First-principles data

Q: What does PET-OMat-S (machine-learned potential) give for Si3As4 (P-43m) (lattice fixed to that of Ge3As4)?
A: The VRH shear modulus G is 39.85 GPa, the modulus of elasticity (Hill average) is 88.59 GPa, the elastic stiffness c11 is 78.55 GPa, the elastic stiffness c12 is 17.74 GPa, the elastic stiffness c44 is 47.75 GPa and the Poisson's ratio ν_H in the Hill approximation is 0.112.

Q: What does MACE-MPA-0 (machine-learned potential) give for intermetallic CuAl2 (I4/mmm) (+1.2% (001) biaxial strain)?
A: The strain energy is 1.811 meV/atom and the average in-plane stress (tensile positive) is 1.628 GPa.

Task: estimate the CHGNet 0.3.0 (machine-learned potential) result for Pb2HfSnO6 (lead hafnium tin oxide) (Pmm2).
Answer: cell volume per atom 14.4 Å³/atom

Q: What does r²SCAN give for a two-dimensional structure of Pt4Tl2Bi3Cl3 (platinum thallium bismuth chloride) (remark: doubtful)?
A: The conduction band minimum below the vacuum level is 3.67 eV.

Task: estimate the PBE+U result for GdOs4B4 (gadolinium osmium boride) (P42/n).
Answer: formation enthalpy -0.36 eV/atom

Experimentally, Cu2SnS3 (Cc) has a volume of 20.06 Å³/atom (293 K, diffraction).
Q: What does PET-MAD-S 1.6 (machine-learned potential) give for monoclinic Cu2SnS3?
A: The cell volume per atom is 20.0 Å³/atom.

Task: estimate the GGA-PBE result for a sheet of Zr2Se3S (-1.5% biaxial strain in its plane).
Answer: ionization energy 5.49 eV

As measured, CoCr2O4 (Fd-3m) has a formation enthalpy of -1438 kJ/mol, or -2.1296 eV/atom (298 K).
Task: estimate the GGA-PBEsol result for spinel CoCr2O4.
Answer: formation enthalpy -1.69 eV/atom